{"compound": "Au2Ge2Te5", "space_group": "No. 164", "method": "PBE", "unit-cell parameter a [Å]": 4.217, "cell parameter along the c axis [Å]": 15.29, "crystal density [g/cm^3]": 8.304, "mean nearest-neighbor separation [Å]": 2.921, "minimum nearest-neighbour distance [Å]": 2.870}
{"compound": "GeSb2STe3", "space_group": "No. 160", "system": "Au at the Ge position (AuGe), substituted fraction x = 1/4", "method": "r²SCAN+rVV10", "unit-cell parameter a [Å]": 4.154, "avg. dopant–NN distance (3 neighbors) [Å]": 2.626, "relative change in volume per atom [%]": -0.141}
{"compound": "SnGeSSe", "space_group": "No. 6", "method": "rev-vdW-DF2", "unit-cell parameter a [Å]": 4.425, "length of lattice vector b [Å]": 3.935, "cell parameter along the c axis [Å]": 11.07}
{"compound": "CuCrO2", "space_group": "C2/m", "system": "Ti substituting for Cr, 1 in 8", "method": "PBEsol", "unit-cell parameter a [Å]": 4.942, "length of lattice vector b [Å]": 2.953, "cell parameter along the c axis [Å]": 5.989, "avg. dopant–NN distance (6 neighbors) [Å]": 2.004, "relative change in volume per atom [%]": 0.531}
{"compound": "SrTiO3", "space_group": "P4mm", "system": "under -0.8% of biaxial strain in the (001) plane", "method": "PBEsol", "unit-cell parameter a [Å]": 3.858, "cell parameter along the c axis [Å]": 3.935}
{"compound": "BiSbTe3", "space_group": "No. 2", "method": "PBE+D3(BJ)", "unit-cell parameter a [Å]": 4.322, "length of lattice vector b [Å]": 7.497, "cell parameter along the c axis [Å]": 10.46}
{"compound": "Al2PSb", "space_group": "R3m", "method": "PBEsol", "unit-cell parameter a [Å]": 4.105, "cell parameter along the c axis [Å]": 20.25}
{"compound": "GeSi2", "space_group": "No. 8", "method": "PBE", "unit-cell parameter a [Å]": 14.61, "length of lattice vector b [Å]": 3.920, "cell parameter along the c axis [Å]": 9.379}
{"compound": "Hg2ZnTe3", "space_group": "Cm", "method": "LDA", "unit-cell parameter a [Å]": 7.706, "length of lattice vector b [Å]": 13.35, "cell parameter along the c axis [Å]": 4.423}
{"compound": "Ba2LaCu3O6", "space_group": "No. 123", "system": "K at the Ba position (KBa), substituted fraction x = 1/4", "method": "PBEsol", "unit-cell parameter a [Å]": 3.882, "cell parameter along the c axis [Å]": 11.85, "avg. dopant–NN distance (8 neighbors) [Å]": 2.840, "relative change in volume per atom [%]": -1.452}
{"compound": "SnGe2S3", "space_group": "No. 156", "method": "PBEsol", "unit-cell parameter a [Å]": 3.845, "cell parameter along the c axis [Å]": 9.652, "crystal density [g/cm^3]": 4.839, "mean nearest-neighbor separation [Å]": 2.647, "minimum nearest-neighbour distance [Å]": 2.598}
{"compound": "Li2Mg3As2S", "space_group": "No. 123", "method": "PBE", "unit-cell parameter a [Å]": 3.862, "cell parameter along the c axis [Å]": 9.749}
{"compound": "CoCrS2Br2", "system": "two-dimensional (2D) nanosheet", "method": "PBEsol", "unit-cell parameter a [Å]": 3.411, "length of lattice vector b [Å]": 4.510, "z_max − z_min of the atomic positions [Å]": 5.492}
{"compound": "MnZrO3", "space_group": "No. 161", "method": "PBE", "unit-cell parameter a [Å]": 5.402, "cell parameter along the c axis [Å]": 14.58}
{"compound": "CuAu-I ordered InGaAs2", "space_group": "P-4m2", "method": "LDA", "unit-cell parameter a [Å]": 4.109, "cell parameter along the c axis [Å]": 5.851}
{"compound": "Al3BAs4", "space_group": "No. 160", "method": "LDA", "unit-cell parameter a [Å]": 3.835, "cell parameter along the c axis [Å]": 38.13, "crystal density [g/cm^3]": 4.014, "mean nearest-neighbor separation [Å]": 2.298, "minimum nearest-neighbour distance [Å]": 2.061}
{"compound": "InGaSe2", "space_group": "Cm", "method": "PBE+D3(BJ)", "unit-cell parameter a [Å]": 16.48, "length of lattice vector b [Å]": 3.900, "cell parameter along the c axis [Å]": 6.804, "crystal density [g/cm^3]": 5.258, "mean nearest-neighbor separation [Å]": 2.531, "∠(a, c) of the conventional cell [degrees]": 98.29}
{"compound": "Hg2Zn3S4Se", "space_group": "No. 160", "method": "PBEsol", "unit-cell parameter a [Å]": 3.958, "cell parameter along the c axis [Å]": 49.01, "crystal density [g/cm^3]": 6.030, "mean nearest-neighbor separation [Å]": 2.367, "minimum nearest-neighbour distance [Å]": 2.296}
{"compound": "ZnAl2", "space_group": "P-3m1", "system": "In substituting for Al (next to 12 Al), 1 in 16", "method": "PBEsol", "unit-cell parameter a [Å]": 2.867, "cell parameter along the c axis [Å]": 13.47, "avg. dopant–NN distance (12 neighbors) [Å]": 2.902, "relative change in volume per atom [%]": 2.588}
{"compound": "TiPtSi", "space_group": "F-43m", "method": "PBE", "unit-cell parameter a [Å]": 5.902, "crystal density [g/cm^3]": 8.758, "mean nearest-neighbor separation [Å]": 2.556, "minimum nearest-neighbour distance [Å]": 2.556}
{"compound": "Cd3SSeTe", "space_group": "No. 156", "system": "biaxially strained by -1.5% in the ordered crystal's own (0001) plane", "method": "PBEsol", "unit-cell parameter a [Å]": 4.270, "cell parameter along the c axis [Å]": 10.81}
{"compound": "ordered Ba0.2Ca0.8", "space_group": "No. 87", "method": "PBEsol", "unit-cell parameter a [Å]": 8.804, "cell parameter along the c axis [Å]": 5.664, "crystal density [g/cm^3]": 2.252, "mean nearest-neighbor separation [Å]": 3.863, "average distance between Ba and its 12 nearest neighbours [Å]": 3.977}
{"compound": "rock-salt tin monotelluride", "system": "Se at the Te position (SeTe), substituted fraction x = 1/16", "method": "PBEsol", "unit-cell parameter a [Å]": 6.272, "avg. dopant–NN distance (6 neighbors) [Å]": 3.052, "relative change in volume per atom [%]": -0.931}
{"compound": "NiIBr", "space_group": "R3m", "method": "rev-vdW-DF2", "unit-cell parameter a [Å]": 3.797, "cell parameter along the c axis [Å]": 18.75, "crystal density [g/cm^3]": 5.649, "mean nearest-neighbor separation [Å]": 2.619, "avg. interlayer spacing [Å]": 6.251}
{"compound": "stannite-type CZGS", "expt.": "a = 5.342, c = 10.513 Å (stannite, 300 K)", "method": "PBEsol", "unit-cell parameter a [Å]": 5.257, "cell parameter along the c axis [Å]": 10.54}
{"compound": "CuFeSe2", "space_group": "P4/nmm", "system": "Co substituting for Cu, 12.5% Co", "method": "rev-vdW-DF2", "unit-cell parameter a [Å]": 3.660, "cell parameter along the c axis [Å]": 11.15, "avg. dopant–NN distance (8 neighbors) [Å]": 2.483, "relative change in volume per atom [%]": 0.206}
{"compound": "TiNbAl6", "space_group": "No. 12", "method": "LDA", "unit-cell parameter a [Å]": 9.324, "length of lattice vector b [Å]": 3.782, "cell parameter along the c axis [Å]": 7.573}
{"compound": "MnP-type PdSi", "space_group": "Pnma", "expt.": "a = 5.617, b = 3.391, c = 6.153 Å (diffraction, on the paper's own axes), density = 7.693 g/cm³ (MnP type, X-ray density)", "method": "PBEsol", "unit-cell parameter a [Å]": 5.585, "length of lattice vector b [Å]": 3.421, "cell parameter along the c axis [Å]": 6.087, "crystal density [g/cm^3]": 7.682, "mean nearest-neighbor separation [Å]": 2.434, "minimum nearest-neighbour distance [Å]": 2.434}
{"compound": "rhombohedral BiAlO3", "expt.": "a = 5.375, c = 13.391 Å (powder)", "method": "PBEsol", "unit-cell parameter a [Å]": 5.363, "cell parameter along the c axis [Å]": 13.25}
{"compound": "ordered Al0.5In0.5N", "space_group": "No. 156", "system": "S at the N position (SN) (site 2 of 6), substituted fraction x = 1/24", "method": "PBE+D3(BJ)", "unit-cell parameter a [Å]": 3.076, "cell parameter along the c axis [Å]": 16.18, "avg. dopant–NN distance (6 neighbors) [Å]": 2.404, "relative change in volume per atom [%]": 3.246}
{"compound": "PbSi2Ge3", "space_group": "No. 44", "method": "PBEsol", "unit-cell parameter a [Å]": 4.059, "length of lattice vector b [Å]": 12.23, "cell parameter along the c axis [Å]": 5.824}
{"compound": "Cd3Zn2S5", "space_group": "Cm", "method": "PBEsol", "unit-cell parameter a [Å]": 13.18, "length of lattice vector b [Å]": 3.962, "cell parameter along the c axis [Å]": 9.793, "crystal density [g/cm^3]": 4.666, "mean nearest-neighbor separation [Å]": 2.401, "∠(a, c) of the conventional cell [degrees]": 119.0}